First-principles data

tetragonal Na2HgO2 (I4/mmm) by DFT-PBE -> average volume per atom 16.2 A^3/atom [lab value: volume = 15.58 Å³/atom (diffraction)]
PbSn2SSe2 (P-3m1), (10-10) surface, 14.5 Å film by PET-OMat-S (machine-learned potential) -> surface energy γ 0.24 J/m²
trigonal Cd3SSeTe (P3m1), substitutional Bi on the Te site, under -1.5% of biaxial strain in the (0001) plane (on the ordered crystal's own axes), 1 in 4 by DFT-PBEsol -> a-axis length 4.270 Å, c 10.91 Å, average bond length at the dopant site (4 nearest neighbors) 2.812 Å, relative change in volume per atom 0.966 %
rhombohedral KNbO3 (R3m), substitutional Ir on the Nb site, 1 in 9 by DFT (LDA) (remark: doubtful: it includes the strain energy of another functional's geometry) -> ΔE_sub 7.08 eV
hexagonal MoPI (P63mc) by DFT (LDA) -> calculated E_g 0.00 eV
hexagonal YNbN2S (P-6m2) by DFT-PBEsol -> shear modulus (VRH average) 66.23 GPa, polycrystalline Young's modulus (Hill) 174.4 GPa, elastic tensor component C11 253.5 GPa, elastic tensor component C12 148.2 GPa, elastic tensor component C13 100.6 GPa, elastic tensor component C33 232.7 GPa
rhombohedral Ge3Si7 (R3m), substitutional As on the Ge site (site 2 of 3), 1 in 9 by DFT-PBEsol (remark: doubtful: it includes the strain energy of another functional's geometry) -> ΔE_sub 0.50 eV
rhombohedral Ga2ScAlSe6 (R3) by PET-MAD-S 1.6+D3(BJ) (machine-learned potential) -> average volume per atom 21.6 A^3/atom
tetragonal Ca2ZnN2 (I4/mmm), neutral Zn on the Ca site, 25-atom cell, from the pure elements by TPSS (remark: doubtful: it includes the strain energy of another functional's geometry) -> E_f 2.87 eV
cubic MgZnAl4O8 (F-43m) by r²SCAN+D3(BJ)-ATM -> enthalpy of formation -3.11 eV per atom
C2Si (P3m1), (11-20) surface, 5.9 Å film by r²SCAN+rVV10 -> E_vac − E_CBM 4.67 eV
orthorhombic Mg3Zn2O5 (Immm), (010) surface, 4.3 Å film by PBE+D3(BJ) -> ionization potential (IP) 5.22 eV
Nb3Te4 (P63/m), (0001) surface, 5.5 Å film by DFT-PBE -> work function 4.46 eV
monoclinic Sc3AlN4 (P21/m), (010) surface, 7.7 Å film by SCAN -> E_vac − E_CBM 2.75 eV
InGaPAs (Cm), (010) surface, 10.3 Å film by PW91 -> E_vac − E_CBM 3.98 eV
tetragonal KLaTi2O6 (I-42m) by MACE-MPA-0+D3(BJ) (machine-learned potential) -> average volume per atom 11.9 A^3/atom
AgAl (R-3m), (11-20) surface, 4.4 Å film by PET-MAD-S 1.6 (machine-learned potential) -> surface energy γ 1.17 J/m²
InAl2GaO6 (R3) by MACE-MPA-0+D3(BJ) (machine-learned potential) -> shear modulus (VRH average) 100.9 GPa, polycrystalline Young's modulus (Hill) 260.3 GPa, elastic tensor component C11 373.6 GPa, elastic tensor component C12 163.7 GPa, elastic tensor component C13 118.3 GPa, elastic tensor component C33 325.1 GPa
Zr2Sn2S7Se (P3m1) by DFT-PBE (remark: doubtful) -> average high-frequency dielectric constant 9.501, polarization-averaged long-wavelength refractive index 3.082
tetragonal Li6VBr8 (I4/mmm) by DFT (LDA) -> a-axis length 7.511 Å, c 10.62 Å
tetragonal MgZn4O5 (I4/mmm), (110) surface, 4.3 Å film by rigid-ion Morse (force field) -> surface energy γ 1.01 J/m²
rutile SnO2 (P42/mnm), (100) surface, 9.7 Å film by DFT-PBE -> mean nearest-neighbor separation 2.055 Å, height difference between the highest and lowest nuclei in the film 9.397 Å, min. internuclear distance 2.026 Å
cubic Cs2PdF6 (Fm-3m), (110) surface, 9.5 Å film by DFT-r2SCAN (remark: doubtful: it includes the strain energy of another functional's geometry) -> surface energy γ 0.16 J/m²
MnI2 (P-3m1) by DFT (LDA) (remark: not the ground state) -> net spin moment 1.67 μB per atom